Simulation summary

PBEsol+DMFT at 600 K with a fixed double counting gives L10 FePt in P4/mmm (double counting: fixed, kelvin: 600) a spectral weight on magnetic ions normalised to the total at the poorer edge of the DMFT energy gap, assigned 0 if there is no gap or a broad band sets it of 0.0 %.

r2SCAN+U+rVV10 predicts that Rb5Fe3Cl12 in Cm has an E_form of -1.72 eV/atom.

DFT-r2SCAN predicts that Rh3ZnAl2 in P-3m1 has a mass density of 8.98 g cm⁻³, a formation energy with respect to competing phases of -4 meV atom⁻¹, an atomization energy per atom of 5.14 eV/atom and a DOS(EF) of 0.20 per eV per atom.

DFT-r2SCAN predicts that LiTi5Sb3 in P63/mcm has a mass density of 6.30 g cm⁻³, a formation energy with respect to competing phases of 102 meV atom⁻¹, an atomization energy per atom of 4.10 eV/atom and a DOS(EF) of 0.47 per eV per atom.

r2SCAN+rVV10 predicts that Ruddlesden-Popper Sr2CoO4 (remark: the magnetic order is undecided) has a largest atomic magnetic moment of 1.68 μB, a net magnetization of 0.27 T, an absolute DOS spin polarization at EF of 66 % and an energy of the lowest non-ferromagnetic order relative to the ferromagnetic state of 1 meV per magnetic atom.

DFT-r2SCAN predicts that Ca4Ga6O13 in I-43m has a V/N of 15.8 Å³ per atom.

r2SCAN+rVV10 gives BeHF in P21/c a net magnetization of 0.00 Bohr magnetons per atom.

r2SCAN+rVV10 gives Ba(OH)2·H2O in Pnn2 an E_form of -1.62 eV/atom. As measured, Ba(OH)2(H2O) (phase not stated) has a formation enthalpy of -299 kcal/mol (298 K).

DFT-r2SCAN predicts that BaSmBi in I4/mmm has a V/N of 38.7 Å³ per atom.

DFT-r2SCAN gives Zr3SnH in Pm-3m a net magnetization of 0.00 Bohr magnetons per atom.

r2SCANh predicts that alpha-Fe2O3 has a calculated bandgap energy of 2.86 eV. As measured, it has a band gap of 2.2 eV (hematite).

DFT-HSE06 predicts that BaLaCuSe3 in Cmcm has a calculated minimum vertical gap between the valence and conduction bands of 2.25 eV, a mass density of 5.67 g cm⁻³ and a formation energy with respect to competing phases of -48 meV atom⁻¹.

r2SCAN+D4 predicts that ZnCN2 in I-4m2 has a V/N of 12.8 Å³ per atom. When ZnCN2 (I-42d) is measured, the volume is 13.16 Å³/atom (293 K, diffraction).

r2SCAN+rVV10 predicts that RbAuSi4As4 in P2/m has a mass density of 4.66 g cm⁻³ and an atomization energy per atom of 3.82 eV/atom.

r2SCAN+U gives CsNiO2 in C2/m a mass density of 4.24 g cm⁻³.

r2SCANh predicts that Li4WO5 in I4 has a net magnetization of 0.00 Bohr magnetons per atom.